First-principles data

Calculations on tetragonal KNbO₃ with r²SCAN yield a unit-cell parameter a of 3.976 Å, a c-axis length of 4.107 Å, a density ρ of 4.605 g/cm^3, an average nearest-neighbor distance ⟨dNN⟩ of 2.092 Å and an average distance from K to its 12 nearest neighbors of 2.844 Å. When it is measured, a = 4.002, c = 4.064 Å (tetragonal perovskite). When KNbO3 (orthorhombic, Amm2) is measured, the density is 4.617 g/cm³. Calculations on Sc2NbZn [P4/mmm] with r²SCAN yield a unit-cell parameter a of 3.124 Å, a c-axis length of 8.000 Å, a density ρ of 5.278 g/cm^3 and an average nearest-neighbor distance ⟨dNN⟩ of 2.936 Å. With r2SCAN+rVV10, we obtain for 2H-VTe2 [P63/mmc] a unit-cell parameter a of 3.607 Å, a c-axis length of 13.93 Å, a density ρ of 6.479 g/cm^3 and an average nearest-neighbor distance ⟨dNN⟩ of 2.709 Å. With r²SCAN, we obtain for Al2Se5 [I4/m] (-1% biaxial strain in the (001) plane) a unit-cell parameter a of 7.355 Å, a c-axis length of 6.422 Å, a density ρ of 4.291 g/cm^3, an average nearest-neighbor distance ⟨dNN⟩ of 2.452 Å, a minimum first-shell distance around Al of 2.416 Å and a longest center-to-vertex distance in the Al coordination polyhedron of 2.416 Å. Calculations on KSrI3 [Cmcm] with r²SCAN yield a unit-cell parameter a of 4.744 Å, a b lattice parameter of 15.52 Å, a c-axis length of 12.02 Å, a density ρ of 3.809 g/cm^3, an average nearest-neighbor distance ⟨dNN⟩ of 3.330 Å and a minimum first-shell distance around Sr of 3.266 Å. With r²SCAN, we obtain for InVSe₂ [P6̄m2] a unit-cell parameter a of 3.334 Å, a c-axis length of 8.991 Å, a density ρ of 6.210 g/cm^3, an average nearest-neighbor distance ⟨dNN⟩ of 2.589 Å and an average distance from V to its 6 nearest neighbors of 2.469 Å. Calculations on ordered ZnS₀.₅Se₀.₅ [R3m] with r²SCAN yield a unit-cell parameter a of 3.907 Å, a c-axis length of 19.16 Å, a density ρ of 4.757 g/cm^3, an average nearest-neighbor distance ⟨dNN⟩ of 2.361 Å and a closest interatomic contact involving zinc of 2.328 Å. Calculations on In6NP5 [P3m1] with r²SCAN yield a unit-cell parameter a of 4.077 Å, a c-axis length of 20.00 Å, a density ρ of 4.948 g/cm^3 and an average nearest-neighbor distance ⟨dNN⟩ of 2.456 Å. With r²SCAN, we obtain for Ba3NiO4 [R-3c] (-2.4% uniaxial strain along [11-20]) a unit-cell parameter a of 7.832 Å, a c-axis length of 16.81 Å, a density ρ of 6.069 g/cm^3, an average nearest-neighbor distance ⟨dNN⟩ of 2.243 Å, a minimum first-shell distance around Ni of 1.803 Å and a longest center-to-vertex distance in the Ni coordination polyhedron of 1.816 Å. Calculations on Li3RhO4 [Cmmm] (-1% biaxial strain in the (010) plane) with HSE06 yield a unit-cell parameter a of 5.859 Å, a b lattice parameter of 8.005 Å, a c-axis length of 2.950 Å, a density ρ of 4.507 g/cm^3, an average nearest-neighbor distance ⟨dNN⟩ of 1.964 Å and a minimum first-shell distance around Li of 2.004 Å. With HSE06, we obtain for Al₇As₂Sb₅ [R3m] ([112̄0] axis strained uniaxially by +1%) a unit-cell parameter a of 4.269 Å, a c-axis length of 73.05 Å, a density ρ of 4.068 g/cm^3, an average nearest-neighbor distance ⟨dNN⟩ of 2.579 Å, a minimum first-shell distance around As of 2.470 Å and a longest center-to-vertex distance in the As coordination polyhedron of 2.578 Å. Calculations on zinc-blende GaN with r²SCAN yield a unit-cell parameter a of 4.498 Å, a density ρ of 6.112 g/cm^3, an average nearest-neighbor distance ⟨dNN⟩ of 1.948 Å and an average distance from Ga to its 4 nearest neighbors of 1.948 Å. Experiment gives it a = 4.52 Å (cubic, 300 K) and a density of 6.095 g/cm³ (zincblende). With r²SCAN, we obtain for Ta₂NbCN₂ [Imm2] a unit-cell parameter a of 5.853 Å, a b lattice parameter of 9.195 Å, a c-axis length of 5.203 Å, a density ρ of 11.74 g/cm^3 and an average nearest-neighbor distance ⟨dNN⟩ of 2.089 Å. With r²SCAN, we obtain for YLuO₃ [Pnma] ((001) biaxial strain, ε = +4.5%) a unit-cell parameter a of 6.117 Å, a b lattice parameter of 8.626 Å, a c-axis length of 5.371 Å, a density ρ of 7.309 g/cm^3, an average nearest-neighbor distance ⟨dNN⟩ of 2.200 Å and a minimum first-shell distance around Y of 2.222 Å. Calculations on Mg₂SiSe₄ [I4̄2m] with r²SCAN yield a unit-cell parameter a of 6.160 Å, a c-axis length of 9.982 Å, a density ρ of 3.442 g/cm^3, an average nearest-neighbor distance ⟨dNN⟩ of 2.364 Å and an average distance between each Se atom and its closest neighbour of 2.277 Å. Calculations on LaFBrI [R3m] with HSE06+D3 yield a unit-cell parameter a of 4.247 Å, a c-axis length of 22.89 Å, a density ρ of 5.081 g/cm^3 and an average nearest-neighbor distance ⟨dNN⟩ of 2.835 Å. With r²SCAN, we obtain for ordered NaIn₀.₅Al₀.₅Se₂ [I4̄] a unit-cell parameter a of 6.680 Å, a c-axis length of 10.12 Å, a density ρ of 3.705 g/cm^3, an average nearest-neighbor distance ⟨dNN⟩ of 2.541 Å and an average distance from Se to its 4 nearest neighbors of 2.692 Å. Calculations on AlAsSiSe [P3m1] (+1% uniaxial strain along [11-20]) with HSE06+D3 yield a unit-cell parameter a of 3.709 Å, a c-axis length of 8.133 Å, a density ρ of 3.560 g/cm^3, an average nearest-neighbor distance ⟨dNN⟩ of 2.405 Å, a minimum first-shell distance around Al of 2.420 Å and a longest center-to-vertex distance in the Al coordination polyhedron of 2.426 Å. Calculations on CdZn2SeTe2 [P2] (-1.2% uniaxial strain along [010]) with HSE06 yield a unit-cell parameter a of 4.191 Å, a b lattice parameter of 9.639 Å, a c-axis length of 4.339 Å, a density ρ of 6.179 g/cm^3, an average nearest-neighbor distance ⟨dNN⟩ of 2.632 Å and a minimum first-shell distance around Te of 2.659 Å. Calculations on SrCaSi4 [P-3m1] with r²SCAN yield a unit-cell parameter a of 3.928 Å, a c-axis length of 10.08 Å, a density ρ of 2.959 g/cm^3 and an average nearest-neighbor distance ⟨dNN⟩ of 2.640 Å. With r²SCAN, we obtain for Cu₂ZnSnS₄ [P4̄2m] ((001) biaxial strain, ε = -3.6%) a unit-cell parameter a of 5.211 Å, a c-axis length of 5.664 Å, a density ρ of 4.744 g/cm^3, an average nearest-neighbor distance ⟨dNN⟩ of 2.302 Å, a minimum first-shell distance around Sn of 2.424 Å and a longest center-to-vertex distance in the Sn coordination polyhedron of 2.424 Å. In the lab, unstrained Cu2ZnSnS4 (I-4) shows a density of 4.404 g/cm³ (single crystal). With r²SCAN, we obtain for Li₃ClI₂ [Imm2] ((001) biaxial strain, ε = +1.5%) a unit-cell parameter a of 4.405 Å, a b lattice parameter of 13.27 Å, a c-axis length of 5.849 Å, a density ρ of 3.013 g/cm^3, an average nearest-neighbor distance ⟨dNN⟩ of 2.521 Å and a minimum first-shell distance around Li of 2.380 Å. Calculations on AgBS₂ [C2/c] ((001) biaxial strain, ε = -2%) with HSE06+D3 yield a unit-cell parameter a of 7.360 Å, a b lattice parameter of 8.931 Å, a c-axis length of 5.196 Å, a density ρ of 3.938 g/cm^3, an average nearest-neighbor distance ⟨dNN⟩ of 2.027 Å and a minimum first-shell distance around Ag of 2.397 Å. Calculations on RbAlS2 [C2/c] with r²SCAN yield a unit-cell parameter a of 7.433 Å, a b lattice parameter of 11.71 Å, a c-axis length of 5.742 Å, a density ρ of 2.564 g/cm^3, an average nearest-neighbor distance ⟨dNN⟩ of 2.569 Å and a cell angle beta (conventional cell) of 113.8 deg. With r²SCAN, we obtain for In2PbBr2I2 [C2/m] (+0.8% biaxial strain in the (100) plane) a unit-cell parameter a of 16.02 Å, a b lattice parameter of 4.506 Å, a c-axis length of 8.287 Å, a density ρ of 5.128 g/cm^3, an average nearest-neighbor distance ⟨dNN⟩ of 3.179 Å and a minimum first-shell distance around Pb of 3.061 Å. Calculations on Al₃PAsSb [Cm] with r²SCAN yield a unit-cell parameter a of 13.53 Å, a b lattice parameter of 4.079 Å, a c-axis length of 5.770 Å, a density ρ of 3.556 g/cm^3, an average nearest-neighbor distance ⟨dNN⟩ of 2.439 Å and a cell angle beta (conventional cell) of 115.2 deg. Calculations on Ca2MgPAs [Cmc21] with r²SCAN yield a unit-cell parameter a of 4.219 Å, a b lattice parameter of 15.95 Å, a c-axis length of 7.285 Å, a density ρ of 2.851 g/cm^3, an average nearest-neighbor distance ⟨dNN⟩ of 2.708 Å and a minimum first-shell distance around Mg of 2.526 Å. With r2SCAN+D3(BJ), we obtain for ordered InSe₀.₂₅S₀.₇₅ [Cm] ((100) biaxial strain, ε = -0.5%) a unit-cell parameter a of 16.70 Å, a b lattice parameter of 3.896 Å, a c-axis length of 6.743 Å, a density ρ of 4.846 g/cm^3, an average nearest-neighbor distance ⟨dNN⟩ of 2.535 Å and a minimum first-shell distance around S of 2.516 Å. With r²SCAN, we obtain for ZrCoZnIn [F4̄3m] a unit-cell parameter a of 6.367 Å, a density ρ of 8.501 g/cm^3, an average nearest-neighbor distance ⟨dNN⟩ of 2.757 Å and an average distance from Zr to its 8 nearest neighbors of 2.757 Å. Calculations on Pb4SnS3Se2 [Imm2] with r²SCAN yield a unit-cell parameter a of 4.256 Å, a b lattice parameter of 6.038 Å, a c-axis length of 21.32 Å, a density ρ of 7.286 g/cm^3, an average nearest-neighbor distance ⟨dNN⟩ of 2.977 Å and a minimum first-shell distance around Se of 3.007 Å. With r²SCAN, we obtain for Mo2GaC MAX phase [P63/mmc] (+1% biaxial strain in the (0001) plane) a unit-cell parameter a of 3.085 Å, a c-axis length of 12.95 Å, a density ρ of 8.513 g/cm^3, an average nearest-neighbor distance ⟨dNN⟩ of 2.275 Å, a minimum first-shell distance around Ga of 2.746 Å and a longest center-to-vertex distance in the Ga coordination polyhedron of 3.085 Å. Measurements on unstrained Mo2GaC (P63/mmc) find a = 3.01, c = 13.18 Å (powder) and a density of 8.79 g/cm³ (theoretical density from lattice parameters). With r²SCAN, we obtain for ordered AgGaTe₀.₅S₁.₅ [C2] a unit-cell parameter a of 12.12 Å, a b lattice parameter of 5.798 Å, a c-axis length of 6.044 Å, a density ρ of 5.104 g/cm^3, an average nearest-neighbor distance ⟨dNN⟩ of 2.399 Å and a cell angle beta (conventional cell) of 117.5 deg.